Computed values

In the lab, CuSiO3 (dehydrated dioptase, R-3) shows a band gap of 3.52 eV (powder, 300 K, UV-VIS reflectance). We ran r²SCAN+U+rVV10 on orthorhombic CuSiO3 (#51) and found that its theoretical least direct gap is 2.90 eV.
When orthorhombic TmAlO3 is calculated with r2SCAN, the shear modulus is 131 GPa and the Young's modulus is 328 GPa.
When TiTaC (P-1) (ion: Cu, by: interstitial, directions: 1) is calculated with a learned potential (on structures that it relaxed and DFT didn't), the migration barrier for interstitial Cu along the easiest path, by a learned potential is 2.01 eV.
When orthorhombic KNa2As (#59) is calculated with HSEsol, the theoretical band gap is 0.63 eV.
When the (112) surface of BaHgS2 (I4/mcm) is calculated with r²SCAN+rVV10, the surface energy is 0.44 J/m².
We ran r²SCAN+rVV10 on a (1 1 0)-oriented surface of cubic BaSr3Ti4O12 (#229) and found that its surface energy is 1.53 J/m².
We ran r²SCAN+rVV10 on In2Se5 (Cc) and found that its theoretical band gap is 1.41 eV.
We ran PBEsol on tetragonal MgPt4In (#139) and found that its density is 16.13 g/cm³, its energy above competing phases is 88 meV/atom and its states at Fermi level is 0.82 per eV per atom.
We ran r2SCAN on orthorhombic CaNb2O4 (#63) and found that its energy of formation is -2.68 eV per atom.
When a (0 0 1)-oriented surface of monoclinic Ti4V2Ga2Ge4C3 (#15) is calculated with r2SCAN, the work function is 4.92 eV.
We ran r2SCAN on BaRu2Ga5 (C2/m) and found that its shear modulus is 33 GPa and its Young's modulus is 88 GPa.
When monoclinic Al5SbSi2Te4 (#12) is calculated with r²SCAN+D4, the bulk modulus is 29 GPa.
When monoclinic TlIn2AlS4 (#15) is calculated with the study of doping limits (r²SCAN, against HSE06's band edges), the n-type doping limit below the conduction-band bottom is 0.98 eV.
We ran r2SCAN on V15CuC16 (Im-3m) (no spin) and found that its volume is 8.9 Å³ per atom.
When Y3AgCu2Se6 (P31m) is calculated with r2SCAN, the density is 5.59 g/cm³, the energy above competing phases is 25 meV/atom and the cohesive energy is 4.60 eV/atom.
When a (0 1 1)-oriented surface of orthorhombic Ag2SnTe3 (#44) is calculated with r²SCAN+rVV10, the surface energy is 0.35 J/m².
When orthorhombic CaIn2Se4 (#62) is calculated with HSE06+D3, the net moment is 0.00 μB per atom.
We ran r²SCAN+rVV10 on rhombohedral KTlLa2Se4 (#166) and found that its volume is 31.8 Å³ per atom.
When a neutral O vacancy in Ti24Ta2O53 (C2) is calculated with r²SCAN+U, the change of the net moment by a vacancy is 1.22 μB.
When tetragonal Cs2LiCuTeSe (#129) is calculated with r²SCAN+rVV10, with faces that a learned potential relaxed and DFT didn't, the formation energy of a 5 nm particle, from slabs that a learned potential relaxed and DFT didn't is -0.945 eV per atom.
We ran r2SCAN on triclinic Lu6PdCl10 (#2) and found that its net moment is 0.00 μB per atom.
We ran HSE06 on orthorhombic Al2SiCN2 (#36) and found that its theoretical band gap is 4.47 eV.
When a (1 0 0)-oriented surface of tetragonal FeCoBe2 (#139) is calculated with r2SCAN, the surface energy is 2.52 J/m².
We ran r2SCAN on trigonal Sc4MoSnB8Sb (#156) and found that its volume is 12.4 Å³ per atom.
We ran r2SCAN on a (0 1 0)-oriented surface of orthorhombic NaScSiO4 (#62) and found that its surface energy is 0.88 J/m².
When In2Ti5N3 (R-3m) is calculated with r2SCAN, the energy of formation is -1.36 eV per atom.
We ran r2SCAN on tetragonal Ba4Hf2Nb4O13 (#139) and found that its net moment is 0.00 μB per atom.
When trigonal WRe3ON7H4 (#156) is calculated with r²SCAN+rVV10, the energy of formation is -0.49 eV per atom.
We ran r2SCAN on the (100) surface of Ti6Co7Al16 (Fm-3m) and found that its surface energy is 2.19 J/m².
We ran r2SCAN on a (1 0 -1)-oriented surface of triclinic Y8AlSi2O16(AsO4) (#1) and found that its surface energy is 1.20 J/m².
We ran r2SCAN on the (100) surface of ScNi4In (F-43m) (no spin) and found that its work function is 3.60 eV.
We ran r2SCAN on orthorhombic RhPt2Si6 (#71) and found that its net moment is 0.00 μB per atom.